DFT results

Formula & Space group & Case & Method & Remark & Result & lab value \\
\hline
cubic intermetallic Ta$_{2}$MoOs & Fm-3m & - & PBE & - & density 16.40 g/cm³; average nearest-neighbor distance 2.772 Å; a 6.403 Å; average distance from the Mo site to its 8 nearest neighbors 2.772 Å & - \\
MnCoIn & F-43m & - & MACE-MPA-0 (machine-learned potential) & without LO-TO splitting & maximum zone-center phonon frequency (no LO-TO splitting) 220 1/cm & - \\
MoAl5 & P6322 & - & r2SCAN & - & a 4.869 Å; unit-cell parameter c 8.824 Å; density 4.231 g/cm³; average nearest-neighbor distance 2.736 Å & a = 4.912, c = 8.86 Å (diffraction); MoAl5 (phase not stated): density 3.981 g/cm³ (X-ray) \\
monoclinic ZnSnO$_{3}$ (zinc tin oxide) & C2/m & uniaxial strain ε = -3% along [001] & MACE-MPA-0 (machine-learned potential) & - & V/N 12.6 Å³ per atom & - \\
InAlAs2 & P-3m1 & on the lattice of GaAlAs2 & optB88-vdW & - & calculated bandgap 0.00 eV & - \\
hexagonal intermetallic Ti$_{3}$Mn$_{3}$Sn$_{2}$ & P-6m2 & uniaxial strain ε = +0.5% along [0001] & PBE & doubtful & near-Fermi-level density of states (DOS, window half-width ≈ 0.2 eV) 1.210 states/eV per atom; spin polarization ratio near the Fermi energy -25.33 %; maximum spin magnetic moment on a single atom 2.757 μ_B; strain-induced change in total energy 0.255 meV/atom; σ (uniaxial, tension positive) 0.648 GPa & - \\
trigonal WMoS$_{2}$Te$_{2}$ & P3m1 & pressurized to 4 GPa & rev-vdW-DF2 & - & a 3.304 Å; unit-cell parameter c 12.72 Å; density 8.275 g/cm³; average nearest-neighbor distance 2.516 Å; distance from tungsten to the closest atom in its first coordination shell 2.423 Å; largest W–ligand distance in the first coordination shell 2.710 Å & - \\
rhombohedral Mn$_{4}$SiGe$_{3}$ & R3 & - & PBE & - & V/N 13.0 Å³ per atom & - \\
tetragonal MgCdZn$_{2}$O$_{4}$ (magnesium cadmium zinc oxide) & I4/mmm & - & MACE-MPA-0 (machine-learned potential) & - & G$_{H}$ 59.45 GPa; polycrystalline Young's modulus (Hill) 157.2 GPa; maximum zone-centre vibrational frequency of the computational cell 529.1 1/cm; energy per atom referenced to the P4/mmm atomic arrangement 2.250 meV/atom & - \\
Ba2HfPbO6 & P4/mmm & -1.2% uniaxial strain along [001] & PBE & - & electron band mass 0.18 mₑ & - \\
trigonal MgZnSe$_{2}$ (magnesium zinc selenide) & P3m1 & uniaxial strain ε = +2.25% along [0001] & PBEsol & - & strain-induced change in total energy 2.786 meV/atom; σ (uniaxial, tension positive) 1.709 GPa & - \\
rhombohedral Ag$_{2}$ClBr & R-3m & - & GFN1-xTB (tight binding) & - & V/N 23.4 Å³ per atom & - \\
R-Nb2O5 & C2/m & +0.5% uniaxial strain along [010] & PBE & - & V/N 14.4 Å³ per atom & unstrained Nb2O5 (C2/m): volume 14.64 Å³/atom (diffraction) \\
tetragonal BaSr$_{2}$Ti$_{3}$O$_{9}$ (barium strontium titanium oxide) & P4/mmm & - & HSE06 & - & calculated bandgap 3.23 eV & - \\
Li3PS4 & I-42m & at 2.5 GPa & PBEsol & - & electron band mass 0.56 mₑ & - \\
tetragonal ordered Ba0.5Sr0.5HfO3 & P4/mmm & +1% (001) biaxial strain & PBE & - & a 4.227 Å; unit-cell parameter c 8.332 Å; density 7.563 g/cm³; average nearest-neighbor distance 2.266 Å; distance from oxygen to the closest atom in its first coordination shell 2.058 Å; largest O–ligand distance in the first coordination shell 2.113 Å & - \\